Simulation summary

When Sb2O4Se (C2/m) (at 6 GPa) is calculated with DFT-PBEsol (remark: doubtful), the lattice constant b is 7.642 Å, the lattice constant c is 5.427 Å, the mean distance to the nearest neighbour is 1.997 Å and the mean distance from the Sb site to its 4 nearest neighbours is 1.917 Å. When HfSiC2 (P3m1) (+2% uniaxial strain along [0001]) is calculated with DFT (r2SCAN), the volume is 13.2 Å³ per atom. We ran GLLB-SC on Mo2Se3Te (P3m1) (biaxial ε_∥ = -3%, (0001) plane) and found that its calculated smallest direct gap is 1.354 eV. Measurements on Mo2Se3Te (alloy, P63/mmc) find an optical gap of 1.42 eV (1 layer, photoluminescence peak). We ran BLYP on wurtzite mercury sulfide (P63mc) (-1.2% uniaxial deformation along [11-20]) and found that its energy relative to the unstrained cell is 0.484 meV/atom and its uniaxial stress, positive in tension is -0.439 GPa. When AlB3N4 (Amm2) (at 0.5 GPa) is calculated with rVV10, the longest distance from N to its first shell of neighbours is 1.669 Å and the change in volume is -1.358 %. When HfTiN2 (P4/mmm) is calculated with DFT (r2SCAN), the volume is 10.6 Å³ per atom. When BiIn2GaO6 (R3) is calculated with hybrid DFT (HSE06), the calculated band gap is 3.14 eV. We ran DFT (r2SCAN) on NaCl-type barium sulfide (biaxial ε_∥ = +1%, (001) plane) (remark: doubtful) and found that its mean electron mass is 0.44 electron masses. When CuRu3 (R-3m) (on the lattice of CuAl3) is calculated with DFT-PBE, the calculated band gap is 0.00 eV. We ran GFN1-xTB (tight binding) on Ga5AlN6 (R3) and found that its shear modulus (Hill average) is 52.01 GPa, its Young's modulus (Hill average) is 132.5 GPa, its elastic constant C11 is 174.3 GPa, its elastic constant C12 is 64.73 GPa, its elastic constant C13 is 50.28 GPa and its elastic constant C33 is 199.0 GPa. We ran LDA (VWN) on WMoIrPt (Pmm2) (-1% uniaxial deformation along [001]) and found that its calculated band gap is 0.00 eV. We ran PET-OMat-S (machine-learned potential) on Fe4Ni (C2/m) ((100)-plane biaxial strain: +3%, cell clamped out of plane) and found that its energy relative to the unstrained cell is 22.16 meV/atom and its mean in-plane stress, positive in tension is 10.01 GPa.